Simulation summary

ordered Mg0.75Cd0.25S (R-3m), with the lattice vectors of Mg3ZnS4 by DFT (r2SCAN) (remark: without LO-TO splitting) => highest phonon wavenumber at q = 0 (without LO–TO splitting) 407 1/cm
TaVSi2As2 (P4mm) by PET-OMAD-S (machine-learned potential) (remark: without LO-TO splitting) => highest phonon wavenumber at q = 0 (without LO–TO splitting) 448 1/cm
zincblende AlAs (F-43m), biaxially strained by +0.75% in the (110) plane by DFT (r2SCAN) (remark: without LO-TO splitting) => highest phonon wavenumber at q = 0 (without LO–TO splitting) 355 1/cm [lab value: unstrained AlAs (zinc blende, F-43m): highest zone-centre phonon 363 cm⁻¹ (Raman)]
Cs2RbMg3H9 (R-3m), under uniaxial strain of -3% in the [11-20] direction by hybrid DFT (HSE06) (remark: without LO-TO splitting) => highest phonon wavenumber at q = 0 (without LO–TO splitting) 1287 1/cm
Cd2ZnSeTe2 (I-4m2), +2.4% shear strain between [001] and [100] by DFT (LDA) (remark: without LO-TO splitting) => highest phonon wavenumber at q = 0 (without LO–TO splitting) 191 1/cm
Ag2ZnGeS4 (Pc), with the lattice vectors of Ag2ZnSiS4 by DFT-PBEsol (remark: without LO-TO splitting) => highest phonon wavenumber at q = 0 (without LO–TO splitting) 392 1/cm
ZnTeO4 (P2/c), +3.6% biaxial strain in the (010) plane by hybrid DFT (HSE06) (remark: without LO-TO splitting) => highest phonon wavenumber at q = 0 (without LO–TO splitting) 774 1/cm
InGa4N2As3 (R3m), at 3 GPa by DFT-PBEsol (remark: without LO-TO splitting) => highest phonon wavenumber at q = 0 (without LO–TO splitting) 618 1/cm
ordered Mg0.6Zn0.4O (C2/m), biaxially strained by -1.5% in the (010) plane by DFT (r2SCAN) (remark: without LO-TO splitting) => highest phonon wavenumber at q = 0 (without LO–TO splitting) 589 1/cm
MgBi4O8 (P-1), -2% biaxial strain in the (001) plane by DFT (r2SCAN) (remark: without LO-TO splitting) => highest phonon wavenumber at q = 0 (without LO–TO splitting) 571 1/cm
AlInGa2S4Se2 (P1), under uniaxial strain of +1.6% in the [010] direction by hybrid DFT (HSE06) (remark: without LO-TO splitting) => highest phonon wavenumber at q = 0 (without LO–TO splitting) 433 1/cm
Mg4PdAg (P4/mmm) by MACE-MPA-0 (machine-learned potential) (remark: doubtful: it relaxed to a cell whose proportions differ from the given one's by over 8%; without LO-TO splitting) => highest phonon wavenumber at q = 0 (without LO–TO splitting) 277 1/cm
MgYAu2Cd2 (P-3m1), biaxially strained by +1.5% in the (0001) plane by DFT (r2SCAN) (remark: without LO-TO splitting) => highest phonon wavenumber at q = 0 (without LO–TO splitting) 235 1/cm
TiAuCuZn (F-43m) by HSEsol (remark: without LO-TO splitting) => highest phonon wavenumber at q = 0 (without LO–TO splitting) 237 1/cm
Cu2ZnSnS4 (I-42m), under uniaxial strain of +1.5% in the [100] direction by N12 (remark: without LO-TO splitting) => highest phonon wavenumber at q = 0 (without LO–TO splitting) 348 1/cm [lab value: unstrained Cu2ZnSnS4 (I-4): highest zone-centre phonon 352 cm⁻¹ (single crystal, polarised Raman scattering)]
Ag4InGa3Sb4 (Pm) by PET-OMat-S (machine-learned potential) (remark: without LO-TO splitting) => highest phonon wavenumber at q = 0 (without LO–TO splitting) 164 1/cm